Simulation summary

- strontium orthovanadate (Sr3V2O8) [R-3m], Sn at the vanadium position (Sn_{V}), Sn doping level: 12.5%: LDA+U (remark: doubtful: the cell's symmetry or starting geometry may have kept it from a lower structure) largest spin moment on one atom 0.328 μB
- orthorhombic lutetium manganite: TASK largest spin moment on one atom 3.850 μB; vs measured: ordered moment 3.37 μB (for Mn, 8 K, neutron powder diffraction)
- Sc2TiVO6 [R3], Hf at the Sc position (Hf_{Sc}) (site 2 of 2), Hf doping level: 25%: r2SCAN (remark: not the ground state) largest spin moment on one atom 2.187 μB
- Hf2TiVO8 [Pmmm]: r2SCAN+rVV10 largest spin moment on one atom 0.891 μB
- MgMnF4 [C2/c]: HISS largest spin moment on one atom 4.488 μB
- ferric oxide (Fe2O3) [R-3c], Br at the O position (BrO), 1/24 substitution: HSE06 largest spin moment on one atom 4.125 μB
- Li2MnSnSe4 [I-4]: PBEsol largest spin moment on one atom 4.134 μB
- pyrite-type magnesium peroxide, Ta at the Mg position (TaMg), 1/8 substitution: r2SCAN largest spin moment on one atom 0.670 μB
- MnRhCl6 [C2]: LDA largest spin moment on one atom 3.549 μB
- K3NiO2 [P42/mnm], (100) surface, 6.0 Å film: r2SCAN largest spin moment on one atom 0.840 μB
- Cs16SeCl11Br4 [C2/m]: r2SCAN largest spin moment on one atom 0.870 μB
- Mn3Ir [Pm-3m], (111) slab, t_film = 8.2 Å: LDA (remark: doubtful) largest spin moment on one atom 0.000 μB
- BaMnFeAs2 [I-4m2], (100) slab, t_film = 5.9 Å: r2SCAN largest spin moment on one atom 3.595 μB
- Na2CdMnCl6 [R3]: r2SCAN largest spin moment on one atom 4.532 μB
- V3CoGaSe8 [R3m]: HSE06 largest spin moment on one atom 1.629 μB
- NiZnGeO4 [Cmcm]: LDA+U (remark: not the ground state) largest spin moment on one atom 1.744 μB